Computed values

1. Ge3Si3N8 (Pm), +1% uniaxial strain along [001]: PBEsol m$_{h}$* (harmonic average over directions) 1.259 m₀, elastic strain energy 0.758 meV per atom, uniaxial stress (tension positive) 2.427 GPa
2. Al$_{3}$PAs$_{2}$ (P3m1): PBE+D3(BJ) m$_{h}$* (harmonic average over directions) 0.274 m₀
3. Hf$_{3}$ZrO$_{8}$ (Amm2): PBE (remark: doubtful) m$_{h}$* (harmonic average over directions) 1.206 m₀
4. In$_{6}$TeSe$_{2}$S$_{3}$ (Cm), uniaxial strain ∥ [100]: -2.4%: PBE+D3(BJ) m$_{h}$* (harmonic average over directions) 0.190 m₀, elastic strain energy 2.850 meV per atom, uniaxial stress (tension positive) -1.300 GPa
5. 2H-WSe2 (P63/mmc), +3% shear strain between [1-100] and [0001]: GFN1-xTB (tight binding) m$_{h}$* (harmonic average over directions) 0.772 m₀, elastic strain energy 0.871 meV per atom, shear stress 0.469 GPa [measured: WSe2 (monolayer, P63/mmc): hole mass 0.45 m_e (monolayer, temperature dependence of Shubnikov-de Haas oscillation amplitude)]
6. Ag$_{2}$AlBZrO$_{6}$ (R3m): PBE (remark: doubtful) m$_{h}$* (harmonic average over directions) 3.284 m₀
7. zinc orthostannate (Zn$_{2}$SnO$_{4}$) (Pbam), +1% biaxial strain in (001), no Poisson relaxation: LAK (remark: doubtful) m$_{h}$* (harmonic average over directions) 2.391 m₀
8. Cs$_{2}$PbCdBr$_{6}$ (Pmm2): LDA m$_{h}$* (harmonic average over directions) 0.213 m₀